{"compound": "TaRu3AlZn", "space_group": "I4/mmm", "method": "LDA", "atomic volume [A^3/atom]": 13.8}
{"compound": "CdZn2S3", "space_group": "Cc", "method": "r2SCAN", "atomic volume [A^3/atom]": 21.3}
{"compound": "YRhZn", "space_group": "Cmcm", "method": "BEEF-vdW", "atomic volume [A^3/atom]": 19.4}
{"compound": "ZrTiSb2", "space_group": "R-3m", "method": "OFR2", "atomic volume [A^3/atom]": 22.9}
{"compound": "Ag3Te", "space_group": "Pm-3m", "method": "HSE06", "atomic volume [A^3/atom]": 20.2}
{"compound": "CaB2C2", "space_group": "I4/mcm", "method": "r2SCAN", "atomic volume [A^3/atom]": 10.6}
{"compound": "rhombohedral bismuth selenide", "system": "uniaxial strain ε = +1.2% along [11-20]", "lab value": "unstrained Bi2Se3 (R-3m): volume 28.38 Å³/atom (diffraction)", "method": "GFN1-xTB (tight binding)", "atomic volume [A^3/atom]": 25.8}
{"compound": "orthorhombic perovskite strontium zirconate", "space_group": "Pnma", "lab value": "volume 13.79 Å³/atom (diffraction)", "method": "rigid-ion Morse (force field)", "atomic volume [A^3/atom]": 14.0}
{"compound": "Ni2CuAl3", "space_group": "Cmmm", "system": "under 10 GPa pressure", "method": "PBEsol", "atomic volume [A^3/atom]": 11.4}
{"compound": "aluminum antimonate", "space_group": "P3_121", "method": "r2SCAN", "atomic volume [A^3/atom]": 15.4}
{"compound": "Li3Ga", "space_group": "Fm-3m", "system": "under 3 GPa pressure", "method": "PBEsol", "atomic volume [A^3/atom]": 14.2}
{"compound": "CrVO4-type aluminum phosphate", "lab value": "AlPO4 (P3121): volume 12.86 Å³/atom (diffraction)", "method": "PET-OMAD-S (machine-learned potential)", "atomic volume [A^3/atom]": 9.7}
{"compound": "HgN2", "space_group": "C2/m", "method": "PBEsol", "remark": "doubtful", "atomic volume [A^3/atom]": 25.5}
{"compound": "AlTeAt", "space_group": "P-1", "method": "HSE06+D3(BJ)", "atomic volume [A^3/atom]": 34.5}
{"compound": "Ta2VB4", "space_group": "Immm", "method": "HSE06", "atomic volume [A^3/atom]": 9.7}
{"compound": "ZrTi3S8", "space_group": "R-3m", "method": "SevenNet-0 (machine-learned potential)", "atomic volume [A^3/atom]": 20.8}